PET-OMat-S (machine-learned potential) predicts that CuPd3Au2Sn8 (space group Pm) has a volume of 22.5 Å³/atom. HSE gives Ca1 O6 P1 Pd1 (space group P312, no. 149) (-1.2% isotropic strain within the (0001) plane) (remark: doubtful: the average over energy may be far from the value at the Fermi level itself, and can even change the other way) a density of states within about 0.2 eV of the Fermi level of 0.436 states/eV per atom. HSE gives Ag2 Ba1 O3 Se1 Si1 (space group Cmm2, no. 35) (-2% isotropic strain within the (100) plane) a lattice constant a of 8.102 Å, a lattice constant b of 9.174 Å, a lattice constant c of 7.706 Å, a density of 5.892 g/cm³, a mean distance to the nearest neighbour of 2.035 Å and a shortest distance from Ba to its first shell of neighbours of 2.675 Å. r²SCAN gives As3 Ge2 P1 Sn2 (space group C2, no. 5) a volume of 24.8 Å³/atom. HSE06+D3 gives C$_{14}$H$_{18}$Ag$_2$Cl$_4$N$_2$ (space group C2/m, no. 12) (-1.5% isotropic strain within the (001) plane) a volume of 11.3 Å³/atom. r2SCAN+rVV10 predicts that Al1 La1 Ni1 (space group C2/m, no. 12) has a volume of 20.6 Å³/atom. GGA-PBEsol predicts that Bi1 Ga2 Sr2 (space group Cmmm, no. 65) (lattice parameters set to Sr$_2$Sn$_2$Bi values) has a density of states within about 0.2 eV of the Fermi level of 0.674 states/eV per atom. PBEsol+D3 predicts that C21H12OSe2 (space group P2/c) (remark: doubtful) has an electron effective mass of 3.00 m_e. GGA-PBEsol gives Ni7 O12 Sc1 (space group Im$\bar{3}$, no. 204) (remark: doubtful) a volume of 8.7 Å³/atom. GGA-PBEsol predicts that In3 La2 Se6 Y1 (space group C2/m, no. 12) has a transverse speed of sound in a polycrystal of 1.940 km/s and an elastic Debye temperature of 208.8 K. HSE predicts that Ag2 Cl6 Na1 Sc1 (space group R3, no. 146) (at 6 GPa) has a volume of 21.3 Å³/atom. SOGGA predicts that Hf1 Rh1 (space group Pmma, no. 51) has a formation energy of -0.83 eV/atom. Measurements on Hf1 Rh1 (Pm-3m) find a formation enthalpy of -191.6 kJ/mol (experimental value quoted from Topor and Kleppa). evGW0@r2SCAN predicts that C$_8$H$_9$NS (space group P$\bar{1}$, no. 2) has a calculated band gap of 4.73 eV. GGA-PBEsol predicts that Co2 Cr1 Te4 (space group C2/m, no. 12) has a density of states within about 0.2 eV of the Fermi level of 0.752 states/eV per atom, a spin polarisation near the Fermi level of -2.95 % and a largest spin moment on one atom of 2.658 μB. GGA-PBEsol gives Si2Ge3 (space group R3m) (at 6 GPa) a volume of 20.2 Å³/atom. PET-MAD-S 1.6 (machine-learned potential) gives Au4Sn2BiSb (space group F222) (remark: doubtful: it relaxed to a cell whose proportions differ from the given one's by over 8%) an energy relative to the I4/mmm order of -0.901 meV/atom. r²SCAN predicts that Au1 Pt9 Sn2 (space group P4/mmm, no. 123) has a volume of 16.1 Å³/atom. GGA-PBEsol predicts that PtCuPO2 (space group Cmc21) has a volume of 13.2 Å³/atom. HSE12s gives As1 C2 Sn1 Ta4 (space group P$\bar{6}$m2, no. 187) (+1.6% isotropic strain within the (0001) plane) a volume of 15.0 Å³/atom. SevenNet-0 (machine-learned potential) gives Ca3 Se1 Te2 (space group P$\bar{3}$m1, no. 164) a shear modulus (Hill average) of 21.01 GPa, a Young's modulus (Hill average) of 53.98 GPa, an elastic constant C11 of 68.04 GPa, an elastic constant C12 of 27.24 GPa, an elastic constant C13 of 29.92 GPa and an elastic constant C33 of 66.24 GPa. GGA-PBEsol predicts that Ag4 Sr1 (space group I4/mmm, no. 139) ((100)-plane biaxial strain: +1.6%, cell clamped out of plane) has a density of states within about 0.2 eV of the Fermi level of 0.379 states/eV per atom, an energy relative to the unstrained cell of 4.843 meV/atom and a mean in-plane stress, positive in tension of 2.114 GPa. SevenNet-0 (machine-learned potential) predicts that Cu2 I1 N1 (space group P$\bar{6}$m2, no. 187) has a lowest optical phonon at the zone centre (negative if imaginary) of -208.5 cm⁻¹. LAK predicts that Mo3 Re2 V2 (space group C2/m, no. 12) (remark: doubtful: it includes the strain energy of another functional's geometry) has a formation energy of -0.19 eV/atom. HSE gives Al2 Ca1 O6 Zr1 (space group R32, no. 155) a density of 4.773 g/cm³, a mean distance to the nearest neighbour of 1.930 Å, a lattice constant a of 5.199 Å, a lattice constant c of 12.54 Å and a mean distance from the Ca site to its 12 nearest neighbours of 2.616 Å. GGA-PBEsol predicts that Ba2 La1 Nb1 O6 (space group Fm$\bar{3}$m, no. 225) has a density of 6.211 g/cm³, a mean distance to the nearest neighbour of 2.235 Å, a lattice constant a of 8.637 Å and a mean distance from the La site to its 6 nearest neighbours of 2.333 Å. In the lab, it shows a = 8.592 Å (cubic). GGA-PBEsol predicts that Hg1 Na1 Te1 (space group C2/m, no. 12) has a density of 6.168 g/cm³, a mean distance to the nearest neighbour of 2.797 Å, a lattice constant a of 7.987 Å, a lattice constant b of 5.741 Å, a lattice constant c of 8.256 Å and a β of the conventional cell of 92.64 °. revTPSS predicts that TaSi3C4 (space group Amm2) (remark: doubtful: it includes the strain energy of another functional's geometry) has a formation energy of -0.03 eV/atom. HSE predicts that Al1 Hf2 Nb1 (space group Cmcm, no. 63) (-3% strain applied along the [001] axis) has a density of states within about 0.2 eV of the Fermi level of 0.627 states/eV per atom, an energy relative to the unstrained cell of 10.08 meV/atom and a uniaxial stress, positive in tension of -5.028 GPa. GGA-PBEsol predicts that Co1 Fe4 Ni15 (space group P4/mmm, no. 123) has a density of states within about 0.4 eV of the Fermi level of 0.991 states/eV per atom, a spin polarisation near the Fermi level of -64.05 %, a shear modulus (Hill average) of 109.8 GPa, a Young's modulus (Hill average) of 283.7 GPa, an elastic constant C11 of 319.5 GPa and an elastic constant C12 of 184.7 GPa. r²SCAN predicts that LaIrH6 (space group R-3m) (on the lattice of LaCrH6) has a calculated band gap of 2.94 eV. GGA-PBEsol predicts that Ag2 Ba1 Bi1 Sb1 Sr1 (space group Imm2, no. 44) has a volume of 29.8 Å³/atom. r2SCAN+rVV10 gives Cr3 Pt5 (space group P4/mmm, no. 123) a formation energy of -0.26 eV/atom.